Computed values

When KLaHfPbO6 (space group F-43m) is calculated with MACE-MPA-0 (machine-learned potential), the volume is 14.7 A^3/atom. When hexagonal intermetallic Co₂AgAl (space group P6̄m2) is calculated with MACE-MPA-0 (machine-learned potential), the lowest zone-center optical phonon frequency (negative if imaginary) is 70.12 cm^-1. In experiments on ScCuO2 (P63/mmc), the volume is 12.79 Å³/atom (250 K, diffraction). When hexagonal delafossite ScCuO₂ is calculated with PBE, the volume is 13.1 A^3/atom. We ran PBE+D3(BJ) on monoclinic W₃MoSe₆Te₂ (space group Pm) and found that its minimum first-shell coordination distance d_min of Se is 2.533 Å and its maximum distance from Se to its first-shell neighbors is 2.546 Å. We ran PBEsol on rhombohedral indium gallium zinc oxide (InGaZnO₄) (space group R3m) (uniaxial [112̄0] strain of -0.5%) and found that its average transverse strain is 0.176 %. We ran HSE06@PBE on Rb2LiMoF6 (space group Fm-3m) (on the lattice of Cs2LiMoF6) and found that its calculated bandgap is 4.29 eV. We ran MACE-MPA-0 (machine-learned potential) on BaSrTi2O6 (space group I4mm) and found that its volume is 12.9 A^3/atom. We ran PBEsol on rhombohedral Li₂HfTeO₆ (space group R3) and found that its electron band mass is 0.82 m_0. We ran PBE on monoclinic Ru₂GeSi (space group P2₁) and found that its mean first-shell distance ⟨R⟩ for the Ru site is 2.747 Å. As measured, MoSSe (Janus 1H monolayer, P3m1) has an optical gap of 1.75 eV (monolayer, 77 K, photoluminescence). We ran PBE+D3(BJ) on orthorhombic MoSSe (space group Imm2) and found that its calculated bandgap is 0.73 eV. We ran PBE+U on orthorhombic BaFeBO₄ (space group Cccm) and found that its cell length a is 9.279 Å, its cell parameter along the b axis is 16.63 Å and its c is 6.206 Å. We ran r2SCAN+D3(BJ) on monoclinic GaTaS₂Se₂ (space group Pm) and found that its Ga-site bond length averaged over the 5 nearest neighbours is 2.469 Å.